Calculated properties

Task: estimate the DFT (r2SCAN) result for hexagonal VSe (No. 194) (remark: not the ground state).
Answer: calculated energy gap 0.00 eV

Task: estimate the vdW-DF3-opt2 result for orthorhombic RbAuH₂I₄ (No. 23).
Answer: calculated energy gap 2.09 eV

Task: estimate the hybrid DFT (HSE06) result for monoclinic Zn₂HgPI₃ (No. 6).
Answer: calculated energy gap 2.30 eV

Q: What does MS-B86bl give for rocksalt CdSe (+2% (001) biaxial strain)?
A: The calculated energy gap is 0.00 eV.
As measured, unstrained CdSe (P63mc) has a band gap of 1.75 eV (298 K).

Task: estimate the DFT-PBEsol result for rhombohedral ordered Mg₀.₄Zn₀.₆Se (No. 160).
Answer: calculated energy gap 1.50 eV

Q: What does evGW@r2SCAN give for trigonal BaMnWO₆ (No. 149) (+1% [112̄0] uniaxial strain)?
A: The calculated energy gap is 4.56 eV.

Task: estimate the evGW@r2SCAN result for CdMn2SnO6 (R3).
Answer: calculated energy gap 2.68 eV

Task: estimate the DD-RSH-CAM result for ε-InSe (No. 187).
Answer: calculated energy gap 1.50 eV
Measurements on it find a band gap of 1.31 eV (4 K, near-band-edge photoluminescence peak).